First-principles data

crystal  symmetry  system  experiment  functional  result
PtTi4Al5  P4/m  ε_[001] = +2.4%, uniaxial  -  DFT-r2SCAN  a-axis lattice constant 7.135 Å; cell length c 3.105 Å; crystal density 5.477 g/cc; average nearest-neighbor distance ⟨dNN⟩ 2.679 Å; minimum first-shell coordination distance d_min of Pt 2.589 Å; longest Pt bond length in the first coordination shell 2.589 Å
MoPt2-type VPt2  -  -  a = 2.73, b = 3.8, c = 8.323 Å (diffraction, on the paper's own axes)  DFT-PBEsol  a-axis lattice constant 2.711 Å; lattice parameter b 3.780 Å; cell length c 8.302 Å; crystal density 17.22 g/cc; average nearest-neighbor distance ⟨dNN⟩ 2.673 Å
Ba2InO3Br  P4/nmm  -  -  DFT-r2SCAN  a-axis lattice constant 4.265 Å; cell length c 15.57 Å; crystal density 6.064 g/cc; average nearest-neighbor distance ⟨dNN⟩ 2.438 Å
RuCoNiCu2Al5  Amm2  -  -  DFT-PBEsol  a-axis lattice constant 2.975 Å; lattice parameter b 4.073 Å; cell length c 20.42 Å; crystal density 6.453 g/cc; average nearest-neighbor distance ⟨dNN⟩ 2.502 Å; minimum first-shell coordination distance d_min of Co 2.445 Å